Simulation summary

CsInO2 (P63/mmc), at 16 GPa by DFT (r2SCAN) -> calculated smallest direct gap 3.400 eV
zincblende zirconium carbide by revPBE -> calculated smallest direct gap 0.567 eV
Al2PCl2Br (P2/m) by hybrid DFT (HSE06) -> calculated smallest direct gap 2.717 eV
WMoS2Se2 (P3m1) by optB88-vdW -> calculated smallest direct gap 1.347 eV; vs lab value: WMoS2Se2 (alloy, P63/mmc): optical gap 1.74 eV (nanostructure, UV-Vis absorbance)
Ba2PbHfO6 (P4/mmm) by WC -> calculated smallest direct gap 0.895 eV
NaCaLaI6 (P312) by HSE06@PBE (remark: doubtful) -> calculated smallest direct gap 6.082 eV
H2Sb2HfO6 (P-3m1), under an applied pressure of 1.5 GPa by HSE06@PBE -> calculated smallest direct gap 5.029 eV
GaAl4P5 (Cm) by PBE0@PBE -> calculated smallest direct gap 3.461 eV
alpha-silicon nitride, +2.4% biaxial (0001) strain at constant perpendicular cell length by vdW-DF-cx -> calculated smallest direct gap 4.328 eV; vs lab value: unstrained Si3N4 (P31c): optical gap 5.6 eV (powder, diffuse reflectance edge)
MgSnV2O8 (Amm2) by DFT (PBE) -> calculated smallest direct gap 0.897 eV
cubic cesium lead bromide (Pm-3m), under an applied pressure of 2 GPa by GW (G0W0 from PBE) -> calculated smallest direct gap 2.299 eV
W4S3Se5 (P3m1), P3m1 atomic arrangement with 10% mixed pairs by GFN1-xTB (tight binding) -> calculated smallest direct gap 1.566 eV
SnSe2 (Fd-3m), on the lattice of SnS2 by SCAN (remark: doubtful: the gap is so narrow that the bands may be crossed or inverted) -> calculated smallest direct gap 0.453 eV; vs lab value: unstrained SnSe2 (CdI2 type (C6), P-3m1): smallest direct gap 1.62 eV (direct transition, optical absorption)
HgZn2SeTe2 (P3m1), +4.5% biaxial strain in the (10-10) plane by rSCAN -> calculated smallest direct gap 0.170 eV
zinc sulfide (P63/mmc) by HSE06@PBE -> calculated smallest direct gap 2.618 eV; vs lab value: ZnS (sphalerite, F-43m): band gap 3.6 eV (at Γ)
tellurium-I, under an applied pressure of 1 GPa by DFT (r2SCAN) (remark: doubtful: the gap is so narrow that the bands may be crossed or inverted) -> calculated smallest direct gap 0.082 eV; vs lab value: Te (P3121) at ambient pressure: band gap 0.34 eV (crystalline Te)
Al2GaN3 (P3m1) by DFT (PBEsol) -> calculated smallest direct gap 2.910 eV; vs lab value: Al2GaN3 (alloy, P63mc): band gap 4.87 eV (film, optical transmittance and reflectance)
SnGe4SeTe4 (Cm), +2% biaxial (010) strain at constant perpendicular cell length by HSE06@PBE -> calculated smallest direct gap 0.812 eV
InGaO3 (R-3), ε_[0001] = +1.6%, uniaxial by GW (G0W0 from PBE) -> calculated smallest direct gap 3.240 eV; vs lab value: unstrained InGaO3 (β-Ga2O3 type, C2/m): band gap 3.3 eV (approximate)
tantalum(V) nitride (Imm2), +3% biaxial (001) strain at constant perpendicular cell length by DFT (LDA) -> calculated smallest direct gap 1.281 eV
CaPbSn2O6 (P4/mmm), at 20 GPa by DFT (PBE) -> calculated smallest direct gap 3.661 eV
K2TaNbO6 (P4/mmm), -1% biaxial strain parallel to (001) by revPBE -> calculated smallest direct gap 2.077 eV
CdZnS2 (P-4m2) by DFT (PBEsol) -> calculated smallest direct gap 1.375 eV
fluorite-type SiO2 (Fm-3m) by HSE06@PBE -> calculated smallest direct gap 3.676 eV; vs lab value: SiO2 (P42/mnm): optical gap 8.75 eV (single crystal, 290 K, optical absorption threshold)